## LiRuAs2O6 [R3]
HISS results
remark: not the ground state; doubtful
magnetic moment per atom: 0.30 μB/atom

## trigonal V2MoS5Te [P3m1]
PBEsol+SOC results
magnetic moment per atom: 0.18 μB/atom

## Ca2Co3Au [R-3m]
TM results
magnetic moment per atom: 0.62 μB/atom

## BaCo2Sb2 [I4/mmm], on the lattice of BaRh2Sb2
PBEsol+SOC results
magnetic moment per atom: 0.22 μB/atom

## Fr2MoAgI6 [Fm-3m]
WC results
magnetic moment per atom: 0.30 μB/atom

## trigonal CoPdAg2In [P3m1], +2.4% biaxial strain in the (0001) plane, other dimensions held
LDA (VWN) results
magnetic moment per atom: 0.37 μB/atom

## tetragonal Ba2MnZn2Sb2O2 [I4/mmm]
optB88-vdW results
magnetic moment per atom: 0.54 μB/atom

## VRuPtAu [Pmmm], -1.5% biaxial strain in the (100) plane
r2SCAN meta-GGA results
remark: doubtful
magnetic moment per atom: 0.08 μB/atom

## trigonal HfTi2Cu3 [P-3m1]
HSE06 hybrid DFT results
magnetic moment per atom: 0.52 μB/atom

## trigonal ZrNb2MoS8 [P3m1]
r2SCAN+D3(BJ) results
remark: doubtful: two programs disagree under rVV10
magnetic moment per atom: 0.13 μB/atom

## Cs2MoOBr5 [I4mm]
DFT (PBEsol) results
magnetic moment per atom: 0.11 μB/atom

## MnFe2Si [Fm-3m], -1.5% uniaxial strain along [001]
MS0 results
magnetic moment per atom: 0.75 μB/atom
lab value: unstrained MnFe2Si (Fm-3m): saturation moment per atom 0.525 μB (magnetization)

## EuIn2O4I [P4/mmm]
HSE06 hybrid DFT results
magnetic moment per atom: 0.75 μB/atom

## FeCoPt2 [P4/mmm]
MVS results
magnetic moment per atom: 1.51 μB/atom

## tetragonal Sr2Ag2CoO2S2 [I4/mmm]
r2SCAN meta-GGA results
magnetic moment per atom: 0.30 μB/atom

## monoclinic IrMnTe4 [P2/m]
r2SCAN+SOC results
magnetic moment per atom: 0.51 μB/atom

## tetragonal LaCoNiAs2 [I-4m2], -3% uniaxial strain along [001], other dimensions held
rMS-RPBEl results
remark: doubtful: it relaxed to a cell whose proportions differ from the given one's by over 8%
magnetic moment per atom: 0.33 μB/atom

## orthorhombic SrCaIr2Fe2Sn4 [C222]
HSE06 hybrid DFT results
remark: not the ground state
magnetic moment per atom: 0.70 μB/atom

## Fe3PtNi2 [P3m1]
PBEsol+SOC results
magnetic moment per atom: 1.62 μB/atom

## VSnS2Se2 [P-3m1], -2% biaxial strain in the (0001) plane
HSEsol results
magnetic moment per atom: 0.17 μB/atom

## Ta3Fe3Ni3AlGa2 [Imm2]
optB86b-vdW results
magnetic moment per atom: 0.34 μB/atom

## orthorhombic LiFeF4 [Cmmm]
r2SCAN meta-GGA results
magnetic moment per atom: 0.00 μB/atom

## hexagonal SnFe3Ge2 [P6/mmm], -1.5% uniaxial strain along [11-20], other dimensions held
BEEF-vdW results
magnetic moment per atom: 0.80 μB/atom

## tetragonal ZrCo2P2 [I4/mmm]
BLYP results
magnetic moment per atom: 0.23 μB/atom